Calculated properties

crystal; symmetry; case; method; remark; result; expt.
NpAl3; Pm-3m; +1.5% uniaxial strain along [110]; hybrid DFT (HSE06); not the ground state; total magnetic moment per atom 1.02 Bohr magnetons per atom; -
Ba2NbO4; I4/mmm; -; BEEF-vdW; -; density of states N(E) averaged over approximately EF ± 0.2 eV 0.446 states/eV per atom; -
delafossite CoO2Pd; -; [1-100], [0001] shear strain component = +4.5%; DFT (r2SCAN); -; calculated bandgap 0.00 eV; unstrained CoO2Pd (R-3m): band gap 0 eV (a metal, no gap)
CuSiZr; P63/mmc; -; HSE12s; -; calculated bandgap 0.00 eV; -
Rb2CuBrCl2I; Amm2; -; DFT (r2SCAN); "not the ground state; doubtful: two programs disagree under PBEsol"; largest on-site spin moment 0.462 μB; -
Al2N2NbV3; P3m1; ε_biax = +3% in the (11-20) plane; DFT (r2SCAN); -; "density of states N(E) averaged over approximately EF ± 0.2 eV 0.616 states/eV per atom; direction-averaged in-plane stress σip (positive for tension) 11.02 GPa"; -
Ba2BiTaO6; C2/m; -4.5% uniaxial strain along [010]; DFT-PBEsol; -; cell volume per atom 15.2 Å^3/atom; -
AsBiPt16; C2/m; -; DFT (r2SCAN); -; bulk modulus B 233 GPa; -
rhombohedral BiFeO3; R3c; -; WC; -; total magnetic moment per atom 0.00 Bohr magnetons per atom; BiFeO3 (perovskite): saturation moment per atom 0.01 μB (in a saturating field, 5 K, weak ferromagnetism of canted antiferromagnet, epitaxial film, SQUID magnetometry)
Ba2AgAuIn; Pmmm; -; DFT (r2SCAN); -; cell volume per atom 31.3 Å^3/atom; -
AsIn2Sb; P-6m2; 4 GPa; DFT-PBEsol; -; cell volume per atom 23.9 Å^3/atom; -
IrNi6; R-3m; -; DFT (r2SCAN); -; "density of states N(E) averaged over approximately EF ± 0.2 eV 1.227 states/eV per atom; spin polarization near EF -65.94 %; largest on-site spin moment 0.869 μB"; -
F4Nb3O8V; Pmm2; in the unit cell of TaNb3O8F4; evGW0@r2SCAN; -; calculated bandgap 3.32 eV; -
CdInSbSe; R3m; -; SevenNet-l3i5 (machine-learned potential); -; bulk modulus B 41 GPa; -
Mg5SSe4SnTe; Cm; -; DFT (r2SCAN); doubtful: it includes the strain energy of another functional's geometry; ΔHf -1.17 eV/atom; -
Ag2CdSnS4; Ama2; -; PBE0; -; calculated bandgap 1.77 eV; -